realgar (As4S4): theory against experiment

Density
- calculated, r²SCAN+rVV10: 3.55 g/cm³
- calculated, r²SCAN+D3(BJ): 3.563 g/cm³
- calculated, optB86b-vdW: 3.62 g/cm³
- measured: 3.477 g/cm³ (realgar)

Bulk modulus
- calculated, r²SCAN+rVV10: 14 GPa
- measured: 8.1 GPa (energy-dispersive X-ray diffraction)
- measured: 10.5 GPa (single crystal, hydrostatic single-crystal X-ray diffraction to 5.4 GPa)

Volume
- calculated, r²SCAN+D3(BJ): 24.92 Å³/atom
- calculated, r²SCAN+rVV10: 24.99 Å³/atom
- calculated, optB86b-vdW: 24.55 Å³/atom
- calculated, PET-OMAD-S+D3(BJ) (machine-learned potential): 20.95 Å³/atom
- calculated, rev-vdW-DF2: 24.36 Å³/atom
- measured: 24.92 Å³/atom (293 K, diffraction)
- measured: 24.98 Å³/atom (293 K, diffraction)

Formation energy
- calculated, r²SCAN+rVV10: -0.141 eV/atom
- calculated, optB86b-vdW: -0.146 eV/atom
- measured: -36.4 kJ/mol for AsS, or -0.189 eV/atom (formation enthalpy, realgar (α), 298 K)

Band gap
- calculated, optB86b-vdW: 1.40 eV
- calculated, r²SCAN+rVV10: 1.77 eV
- calculated, TASK: 2.21 eV
- calculated, G0W0 with spin-orbit coupling: 2.95 eV
- calculated, HSE06@PBE: 2.21 eV
- calculated, evGW0: 2.82 eV
- calculated, PBE0@PBE: 2.89 eV
- calculated, r²SCAN+D3(BJ): 1.79 eV
- calculated, rev-vdW-DF2: 1.31 eV
- calculated, HSE06: 2.54 eV
- calculated, an optimally tuned hybrid with spin-orbit coupling: 2.61 eV
- calculated, LDA: 1.43 eV
- calculated, DD-r²SCANH with spin-orbit coupling: 2.88 eV
- calculated, r²SCAN+D4: 1.79 eV
- measured: 2.4 eV (α-realgar)
- measured: 2.5 eV (realgar)